At the r2SCAN level, Ru2Nd3B2N3(112) surface (I4/mmm) shows a surface energy of 1.27 J/m².
According to r2SCAN, In2MgO4(100) surface (Imma) has a surface energy of 1.52 J/m².
At the r2SCAN level, CsCl-type AuLu(111) surface shows a surface energy of 1.28 J/m².
According to r2SCAN, FeCo4Ni8 (C2/m) has a volume of 10.7 Å³ per atom.
According to r2SCAN+rVV10, ThSe3(001) surface (P2_1/m) has an ionization potential of 6.31 eV.
According to r2SCAN, Hg2SiO4 (Pnma) has an energy of formation of -1.42 eV per atom.
According to r2SCAN, AlRh5Ti2 (Pbam) has an energy of formation of -0.91 eV per atom.
According to r2SCAN, Ba3InN (Pm-3m) (no spin) has an energy of formation of -0.50 eV per atom.
According to r2SCAN+rVV10, Y2InSe (Cmcm) has a bulk modulus of 73 GPa.
According to r2SCAN, ZnCsF4 (P4/mmm) has a mean surface energy of the equilibrium shape of 0.27 J/m², a share of the equilibrium shape on its main form of face of 33 %, a flatness of the equilibrium shape of 1.11, an elongation of the equilibrium shape of 1, a sphericity of the equilibrium shape of 0.92 and a formation energy of a 5 nm particle of -2.322 eV per atom.
According to PBEsol, La2C (R-3m) has a volume of 26.6 Å³ per atom.
According to r2SCAN, Sn3TiGa8Mg4N16(100) surface (I-4m2) has a surface energy of 1.86 J/m².
At the r2SCAN level, CrB-type GaLa(010) surface (remark: on (010), with the saddle 1.77 eV below the gas) shows a barrier to splitting gaseous CO2 in r2SCAN of 0.00 eV.
At the r2SCAN+U+rVV10 level, NiGd2BaO5 (Immm) shows a theoretical least direct gap of 2.75 eV.
At the PBE0 level, Mg8Sc15CrO32 (R-3m) shows an energy of formation of -3.39 eV per atom.
At the r2SCAN level, SnZrO3 (R-3) shows a volume of 18.2 Å³ per atom.
According to RPA, on RPBE's structures, SnGa2Te(110) surface (I-42d) (sites: 1) (remark: relaxed again to a volume 9% larger than its try's) has an adsorption energy of CO in the RPA of -0.05 eV.
At the r2SCANh level, Ta8ZrMgLu6O32 (C2) (spin-unpolarized) shows a density of 8.99 g/cm³.
According to r2SCAN, a dilute Ru solute in γ-Nb4N3 (I4/mmm) has a heat of solution of Ru of 1.86 eV, a heat of solution of Ru at saturation of 2.03 eV and a change of volume by one atom of Ru of -2.8 Å³.
At the r2SCAN level, Sn4Tl3Au4 (Immm) shows a bulk modulus of 56 GPa.
At the r2SCAN+U level, MnAgF4 (P2_1/c) (remark: the magnetic order is undecided) shows a largest atomic moment of 3.32 μB, a magnetisation of 0.60 T and a lead of parallel spins over the best other order of 0.0 meV per magnetic atom.
At the r2SCAN level, Zr3GeAs5 (Pm) shows a theoretical band gap of 0.00 eV.
At the r2SCAN level, an isolated Cu solute atom in AlNb3C (Cmcm) shows a heat of solution of Cu of 0.40 eV, a heat of solution of Cu at saturation of 0.86 eV, a change of volume by one atom of Cu of -3.0 Å³ and an excess of the heat at saturation over that from the element of 0.46 eV.
At the r2SCAN level, UGd2Se5 (Pnma) shows a volume of 25.1 Å³ per atom.
According to r2SCAN, the (0001) surface of MnSnTeO6 (P321) has a surface energy of 1.12 J/m².
Measurements on MgO2 (Pa-3) find an optical gap of 4.41 eV (nanostructure, UV-Vis absorption). At the DD-RSH-CAM level, cubic MgO2 shows a theoretical band gap of 9.28 eV.
According to DD-r2SCANH with spin-orbit coupling, KLaSiO4 (Pnma) has an excess of the least direct gap over the band gap by DD-r2SCANH of 0.00 eV.
At the r2SCAN level, TaCu3Se2S2(110) surface (Cmm2) (atoms: as cut) shows a semilocal ionisation energy of 4.41 eV and a semilocal electron affinity of 2.49 eV.
According to r2SCAN, CsCl-type OsHf has a bulk modulus of 236 GPa.
At the the study of adsorption in HSE06+D4 (starting from r2SCAN's structures) level, WTiB(111) surface (Cmcm) shows an adsorption energy of CO by HSE06+D4 of -3.039 eV.
At the r2SCAN level, the (130) surface of Zr3GaO (Cmcm) shows a work function of 3.76 eV.
At the the Bethe-Salpeter equation (on r2SCAN's bands) level, VZn2BiO6 (P-1) (gap: HSE06) shows a binding energy of the lowest singlet exciton by the Bethe-Salpeter equation of 0.699 eV, a height of the first bright exciton above the lowest singlet of 127 meV, a separation of the lowest singlet from the first that isn't dark of 31 meV, a total oscillator strength of the first bright exciton of 0.22 per nm³, a best-polarised oscillator strength of the first bright exciton of 0.6 per nm³ and a height of the lowest singlet exciton above the lowest triplet of 190.7 meV.